DFT results

Cd4MnS5 in R3m, -2% biaxial strain in the (0001) plane
functional: WC
V/N: 23.8 Å^3/atom

Li2BiNbO6 in R-3, at 4 GPa
functional: PET-OMat-S (machine-learned potential)
V/N: 11.4 Å^3/atom

W2MoSi6 in C222, -0.5% biaxial strain in the (001) plane
functional: rev-vdW-DF2
elastic strain energy: 0.921 meV atom⁻¹
⟨σ∥⟩ (tension positive): -2.100 GPa

ZrW2TiSi4 in Pmm2, at 4 GPa
functional: r²SCAN
lattice parameter a: 3.178 Å
length of lattice vector b: 7.810 Å
lattice parameter c: 4.907 Å
ρ_calc: 8.441 g/cm3
⟨dNN⟩: 2.569 Å
shortest center-to-vertex distance in the Si coordination polyhedron: 2.536 Å

CaLiNiP2 in I-4m2
functional: PBE
remark: doubtful: it includes the strain energy of another functional's geometry
formation energy per atom: -0.84 eV/atom

Lu2V3Cu9P7 in Pm
functional: PBE
V/N: 13.6 Å^3/atom

BaCaSn2O6 in P4/mmm
functional: PBE
min. optical phonon freq. at Γ (imag. as negative): -125.8 cm-1

MgCdZn2Se4 in P3m1
functional: PBEsol
formation energy per atom: -0.75 eV/atom

ThFe2 in Fd-3m, at 6 GPa
functional: LDA (VWN)
net spin moment: 0.98 μB/atom

Zn8SSe4Te3 in P3m1
functional: PET-OMat-S (machine-learned potential)
V/N: 25.4 Å^3/atom

theta-Al2O3, +1% biaxial strain in the (001) plane
functional: PBE
V/N: 9.8 Å^3/atom
experiment: unstrained Al2O3 (C2/m): volume 9.37 Å³/atom (diffraction)

Hf2ZrCN2 in I4mm
functional: PBE
D(E) averaged from about 0.2 eV below to about 0.2 eV above EF: 0.236 states/eV per atom